First-principles data

- Mg4Nb2O9 (space group P-3c1): G0W0 with spin-orbit coupling calculated energy band gap 6.1 eV
- La₂MgO₁₂Sn₃Sr₂ (space group P1): HSE06 calculated energy band gap 4.4 eV
- Hf₂NZr (space group C222₁): r²SCAN calculated energy band gap 0.0 eV
- MnS₄Zn₃ (space group I-42m): HSE06 calculated energy band gap 3.3 eV
- Sc3InS6 (space group C2): r²SCAN calculated energy band gap 1.6 eV
- AsCd₂I (space group I-42d): HSE06 calculated energy band gap 1.5 eV
- Sn₂Te₃ (space group P-3m1): rev-vdW-DF2 calculated energy band gap 0.0 eV
- GeLa₂MgO₆ (space group P2₁/c): HSE06 calculated energy band gap 5.9 eV
- Rb2Cr2O7 (space group C2/c): HSE06 calculated energy band gap 4.3 eV
- Ag₂CdSSnTe₃ (space group Cm): HSE06 calculated energy band gap 0.7 eV
- Cu₂HgS₂Se₂Sn (space group C2): HSE06 calculated energy band gap 0.6 eV
- pyrite-type PtSb₂: r²SCAN calculated energy band gap 0.0 eV [experiment: band gap = 0.11 eV (pyrite)]
- PS₂Zr₂ (space group R-3m): r²SCAN calculated energy band gap 0.0 eV
- BeHg₂Te₃ (space group Cmc2₁): DD-RSH-CAM with spin-orbit coupling calculated energy band gap 1.1 eV
- SSb₂Se₂ (space group Pnma): DD-RSH-CAM with spin-orbit coupling calculated energy band gap 1.3 eV [experiment: SSb2Se2 (alloy, Pnma): band gap = 1.25 eV (nanostructure, optical absorption)]
- BeCdP₄Si₂ (space group I-4): HSE06 calculated energy band gap 2.1 eV